DFT results

crystal & symmetry & system & method & remark & result & expt. \\
\hline
cubic calcium hexaboride & #221 & - & r2SCAN+D3 & - & calculated bandgap 0.00 eV & band gap 1.0 eV \\
cubic rubidium tetrahydroborate & #216 & - & GGA-PBEsol & - & compression modulus 14 GPa & RbBH4 (Fm-3m): bulk modulus 14.5 GPa \\
pyrochlore yttrium dititanate & - & - & MS2 & - & ΔE$_f$ -3.48 eV/atom & formation enthalpy -3870 kJ/mol (powder, 298.15 K, oxide melt solution calorimetry) \\
RTP (rubidium titanyl phosphate) & - & - & r2SCAN+rVV10 & - & isotropic shear modulus 56.8 GPa; Young's modulus of a randomly oriented polycrystal 142 GPa; Poisson coefficient ν in the isotropic approximation 0.246; C11 173 GPa; C12 45.4 GPa; C13 51.1 GPa & - \\
B2 TiCo & Pm-3m & - & LAK & - & Ti spin magnetic moment m$_s$ 0.43 Bohr magnetons; Co spin magnetic moment m$_s$ 1.68 Bohr magnetons & - \\
Nb3Se5Cl7 & P21/m & - & vdW-DF2 & - & volume 27.7 Å3/atom & volume 24.81 Å³/atom (diffraction) \\
W10O29 & P2/m & - & GGA-PBEsol & - & W spin magnetic moment m$_s$ 0.00 Bohr magnetons & - \\
tetragonal AuHf & #129 & with r2SCAN cell and atomic positions & RPA & - & ΔE$_f$ -0.53 eV/atom & - \\
CaWO4 & I41/a & - & GGA-PBE & without LO-TO splitting & ω$_{max}$(Γ) 892 cm⁻¹ & highest zone-centre phonon 911 cm⁻¹ (room-temperature Raman scattering) \\
rhombohedral BFO & #161 & - & PBE+D3 & - & C33 137 GPa; C44 34.7 GPa; C66 43.7 GPa & C44 40 GPa (by acoustic pump-probe spectroscopy, on a single crystal) \\
cubic tricobalt tetroxide & #227 & - & HSE06+D3 & D3 may have made this false & calculated bandgap 3.46 eV & - \\
tetragonal CoSc$_2$ & #140 & - & LDA & - & ΔE$_f$ -0.30 eV/atom & formation enthalpy -80.2 kJ/mol (give or take 0.02, by direct synthesis calorimetry) \\